Simulation summary

DFT (PBE) run on InCr2LiF8 [I422], no spin finished: computed E_g = 0.00 eV
PBE0@PBE run on wurtzite SiC, +0.5% biaxial strain in the (0001) plane finished: computed E_g = 3.92 eV [observed: unstrained SiC (2H, P63mc): band gap 3.3 eV (298 K, indirect, approximate)]
DFT-LDA run on AsGaN2 [P3m1] finished: computed E_g = 0.00 eV
DFT (PBE) run on Nb2BAs [P6_3/mmc] finished: computed E_g = 0.00 eV
GW (G0W0 from PBE) run on tetragonal TiBaO3 [P4mm], +1.5% biaxial strain in the (100) plane, other dimensions held finished: computed E_g = 3.31 eV [observed: TiBaO3 (P4mm): band gap 3.3 eV (n-type)]
DFT (PBE) run on Ti3HfO8 [C2/m], +2% biaxial strain in the (100) plane, other dimensions held finished: computed E_g = 1.84 eV
DFT (PBE) run on TaAlBa2O6 [P4/mmm] finished: computed E_g = 0.93 eV
PBE+D3(BJ) run on Mo3TaSe8 [P-6m2], -0.8% biaxial strain in the (0001) plane finished: computed E_g = 0.00 eV
DFT (r2SCAN) run on Sn5MgO6 [Cm], at 20 GPa finished: computed E_g = 0.00 eV
DFT-LDA run on diamond (C), at 3 GPa finished: computed E_g = 4.20 eV [observed: C (diamond, Fd-3m): band gap 5.47 eV (undoped)]
RPBE run on ZnBeSeTe [P3m1], -1.5% biaxial strain in the (0001) plane finished: computed E_g = 1.26 eV
DFT-LDA run on Bi2NbO6 [Pbca] finished: computed E_g = 0.00 eV
DFT (PBE) run on Al3GaN4 [P3m1], -0.5% biaxial strain in the (0001) plane finished: computed E_g = 3.11 eV [observed: Al0.75Ga0.25N (alloy, wurtzite, P63mc): band gap 5.25 eV (film, 300 K, deep-UV photoluminescence)]
PBE0@PBE run on BiLiO3 [R-3c], -2% biaxial strain in the (0001) plane finished: computed E_g = 2.28 eV [observed: unstrained BiLiO3 (Pccn): optical gap 1.63 eV (diffuse reflectance)]
HSE06@PBE run on Al2GaSb3 [P3m1] finished: computed E_g = 1.13 eV
DFT (r2SCAN) run on Al5NP2As2 [R3m], on the lattice of Ga5NP2As2 finished: computed E_g = 0.43 eV